{"formula": "rhombohedral Cs4BiTaCl12 (cesium bismuth tantalum chloride)", "sg": "R-3m", "xc": "r²SCAN", "calculated band gap [eV]": 1.32}
{"formula": "orthorhombic Ag6AlSb (silver aluminum antimonide)", "sg": "Pmm2", "xc": "LDA", "atomic volume [Å³ per atom]": 16.9}
{"formula": "MnFe5Sn2Ge2", "sg": "Cm", "xc": "PBE+rVV10L", "electronic density of states near the Fermi level (within about 0.2 eV) [states/eV per atom]": 0.526, "near-E_F spin polarization [%]": -5.78, "maximum site-projected spin moment [μB]": 2.208}
{"formula": "In2SeS", "case": "sheet", "xc": "PET-OMat-S (machine-learned potential)", "frequency of the lowest Γ-point optical mode (negative values denote imaginary frequencies) [cm^-1]": 33.04}
{"formula": "hexagonal Be2GaN2Cl", "sg": "P-6m2", "xc": "HSE06@PBE", "calculated band gap [eV]": 2.08}
{"formula": "tetragonal HfZn2Ge (hafnium zinc germanide)", "sg": "P4/mmm", "xc": "PET-OMat-S (machine-learned potential)", "Voigt–Reuss–Hill shear modulus [GPa]": 44.23, "Hill Young's modulus E_H [GPa]": 114.6, "C11 [GPa]": 165.8, "C12 [GPa]": 81.01, "C13 [GPa]": 60.85, "C33 [GPa]": 121.6}
{"formula": "monoclinic CdPb2Te3 (cadmium lead telluride)", "sg": "C2", "xc": "rev-vdW-DF2", "remark": "doubtful", "average electron effective mass [m_0]": 0.21}
{"formula": "hexagonal MgCoIr3O8 (magnesium cobalt iridium oxide)", "sg": "P63mc", "xc": "PBE+U", "atomic volume [Å³ per atom]": 11.8}
{"formula": "rhombohedral Ge4S7Se", "sg": "R3m", "case": "fixed Sn4S7Se cell", "xc": "HSEsol", "remark": "doubtful: the step to a band edge, which was taken from another method's bands, may not hold here", "calculated band gap [eV]": 0.56}
{"formula": "triclinic silver orthovanadate", "sg": "P-1", "case": "biaxially strained by +1% in the (001) plane", "expt.": "unstrained Ag3VO4 (C2/c): volume = 14.58 Å³/atom (100 K, diffraction)", "xc": "r²SCAN", "atomic volume [Å³ per atom]": 14.6}
{"formula": "rutile vanadium(IV) oxide", "sg": "P42/mnm", "xc": "PBE+U", "maximum site-projected spin moment [μB]": 1.172}
{"formula": "rhombohedral GaAlAsSb", "sg": "R3m", "case": "biaxially strained by +1.6% in the (0001) plane", "xc": "HSE06@PBE", "calculated direct gap E_g,dir [eV]": 0.733}